Calculated properties

When a (100)-oriented surface of Au-Cu-Sn compound AuCu<sub>2</sub>Sn (space group Ama2) (8.9 Å thick film) is calculated with PBE, the density of states within about 0.2 eV of the Fermi energy is 0.305 states/eV per atom. We ran PBE+D3 on a freestanding sheet of GaSe (gallium selenide) (space group P-6m2) (number of layers: 2) and found that its m<sub>e</sub>* is 0.14 m_e. When ScAlN2 (space group Cm) is calculated with PBE, the maximum zone-centre phonon frequency ω<sub>max</sub> of the modelled cell is 708.4 cm-1. We ran r²SCAN on a (100)-oriented surface of monoclinic gallium oxide (18.2 Å thick film) and found that its electron affinity (EA) is 4.79 eV. As measured, it has an electron affinity of 4 eV (single crystal, (100) face, photoemission spectroscopy). When ordered Al<sub>0.75</sub>In<sub>0.25</sub>P<sub>0.5</sub>As<sub>0.5</sub> (space group P1) is calculated with RPBE (remark: doubtful: it includes the strain energy of another functional's geometry), the ΔE<sub>mix</sub> vs. Cm In<sub>2</sub>PAs and Cm Al<sub>2</sub>PAs is 13.29 meV per atom. We ran PBEsol+D3(BJ) on ordered Zn<sub>0.25</sub>Cd<sub>0.75</sub>Se<sub>0.5</sub>S<sub>0.25</sub>Te<sub>0.25</sub> (space group Pm) (remark: doubtful: it includes the strain energy of another functional's geometry) and found that its ΔE<sub>mix</sub> vs. Pmm2 Cd<sub>4</sub>Se<sub>2</sub>STe and Pmm2 Zn<sub>4</sub>Se<sub>2</sub>STe is 5.109 meV per atom. We ran PBE+D3(BJ) on a (111)-oriented surface of Mg-Bi compound Mg<sub>3</sub>Bi (space group Pm-3m) (15.8 Å thick film) (remark: doubtful: it includes the strain energy of another functional's geometry) and found that its surface energy per unit area is 0.71 J/m2. When N substituting for O (site 5 of 5) in TiSiO4 (space group C2) (4.17% N) is calculated with PBEsol, the cell spin magnetic moment is 1 μB and the highest spin moment of any atom is 0.494 μB.